r2SCAN run on CaFeOS (P2_1, no. 4), +2.4% (100) biaxial strain finished: calculated band gap = 1.15 eV; vs lab value: unstrained CaFeOS (polar hexagonal layered, CaZnOS type, P63mc): band gap 1.43 eV (powder, diffuse reflectance UV-visible spectroscopy)
r2SCAN run on Pd6Au2Mg3Cd (I4mm, no. 107) finished: calculated band gap = 0.00 eV
HSE06 run on La3CaMg2 (P4/mmm, no. 123) finished: calculated band gap = 0.00 eV
PBEsol run on NaCoF6 (R-3, no. 148) finished: calculated band gap = 0.00 eV
revTPSS run on VTa3Nb2C6 (P3m1, no. 156), in the HfTa3Nb2C6 lattice finished: calculated band gap = 0.00 eV
HSE12 run on As2S3 (arsenic trisulfide) (Pnma, no. 62) finished: calculated band gap = 2.04 eV; vs lab value: As2S3 (amorphous): optical gap 2.35 eV
HSE06 run on Ba2Mg2Al (C2/m, no. 12) finished: calculated band gap = 0.00 eV
N12 run on CuNiO2 (C2/m, no. 12), +1% (001) biaxial strain finished: calculated band gap = 0.00 eV; vs lab value: CuNiO2 (phase not stated): band gap 2.4 eV (sol-gel film on p-Si)
HISS run on CuIn2SnBi (P3m1) finished: calculated band gap = 0.00 eV
HSE06 run on Ba2SbAs3Bi2 (P1, no. 1) finished: calculated band gap = 0.46 eV
vdW-DF2 run on Mg3CdZn2Se6 (P1, no. 1) finished: calculated band gap = 1.27 eV
r2SCAN run on KGaSiSeS3 (P1, no. 1) finished: calculated band gap = 3.58 eV
HSE06 run on Ti5Ir3 (P4/mmm, no. 123) finished: calculated band gap = 0.00 eV
HSE06 run on BaAg2SiSe4 (I-42m, no. 121), +1% (001) biaxial strain finished: calculated band gap = 1.15 eV; vs lab value: unstrained BaAg2SiSe4 (tetragonal, I-42m): band gap 1.83 eV
PBEsol run on ordered Ta0.5Nb0.5W (Pm, no. 6), in the TaW2Mo lattice finished: calculated band gap = 0.00 eV
LDA (VWN) run on Nb2Cu (I4/mcm) finished: calculated band gap = 0.00 eV
HISS run on AlB2-type ZrB2 (P6/mmm), +4.5% shear strain between [0001] and [1-100] finished: calculated band gap = 0.00 eV
HSE06 run on Sc2S2Te (R3m) finished: calculated band gap = 0.67 eV
HSE12 run on LaYO2H2 (P-4m2), 1 + 1 superlattice finished: calculated band gap = 4.71 eV
rSCAN run on CsMg4P3 (P4/mmm, no. 123), in the CsMg4As3 lattice finished: calculated band gap = 1.79 eV
r2SCAN run on AgZn3InS5 (P1) finished: calculated band gap = 1.74 eV
HSE06 run on BaCaAuSb (F-43m, no. 216) finished: calculated band gap = 0.82 eV
HSE06 run on Ba3Al2 (P-3m1, no. 164), in the Ba3Mg2 lattice finished: calculated band gap = 0.00 eV
HSE06 run on HgZn2CdSSe3 (Cm, no. 8), +0.75% (001) biaxial strain finished: calculated band gap = 1.31 eV